At the BLYP level, IrGe in P4/nmm (on the lattice of NiGe) shows an average DOS within approximately ±0.2 eV of the Fermi level of 0.760 states/eV per atom and a ⟨vF⟩ of 4.144 10⁵ m/s. According to DFT-PBEsol, Ga₂Rh in I4/mcm has a mean atomic volume of 15.6 Å^3/atom. At the PET-OMat-S (machine-learned potential) level, Ga₂IrSc in Cmcm shows a B0 of 117 GPa. At the SevenNet-0 (machine-learned potential) level, Bi₅AlIn₄ in I4̄ shows a B0 of 32 GPa. According to DFT-r2SCAN, Ga₂Na₂S₃Se in R3m has an average DOS within approximately ±0.2 eV of the Fermi level of 0.682 states/eV per atom. At the DFT-r2SCAN level, Sr2Ta2O7 in C2/m shows a mean atomic volume of 17.8 Å^3/atom. Experimentally, Sr2Ta2O7 (Cmc21) has a volume of 13.84 Å³/atom (diffraction). According to rVV10, ThK₂I₆ in P3̄1m has a B0 of 9 GPa. According to DFT-HSE06, W₅Nb in P3̄m1 has a B0 of 305 GPa. At the G0W0+BSE level, Sr2CaO3 in P-3m1 (-0.5% biaxial strain in the (0001) plane) shows an index of refraction at 589 nm (excitons included) of 1.959. At the MACE-MPA-0 (machine-learned potential) level, Ti₂ZrO₆ in Cm shows a formation energy from the elements of -3.28 eV per atom. At the DFT (LDA) level, NbO (niobium monoxide) in Pm3̄m (-0.5% uniaxial strain along [111]) shows an average DOS within approximately ±0.2 eV of the Fermi level of 0.394 states/eV per atom, an E(ε) − E(0) of 0.304 meV/atom and a uniaxial stress σ (positive in tension) of -1.488 GPa. According to DFT-PBEsol, VAg3Cu2 in P4/mmm (remark: not the ground state; doubtful; without LO-TO splitting) has an ω_max(Γ) of 234 1/cm. According to r2SCAN-L, TaLi₃S₃Te in R3m has a harmonic average of the effective mass of holes over crystal directions of 1.880 m_e. According to DFT-PBEsol, ZnCdMg₂Te₄ in Pmm2 has a formation energy from the elements of -0.60 eV per atom. According to r2SCAN+rVV10+SOC, AgPbSeF in P4/nmm (-1% biaxial strain in the (001) plane) has a computed direct band gap of 1.783 eV. At the SevenNet-l3i5 (machine-learned potential) level, SnGe₂Si₂ in R3m shows a frequency of the lowest Γ-point optical mode (negative values denote imaginary frequencies) of 42.74 1/cm.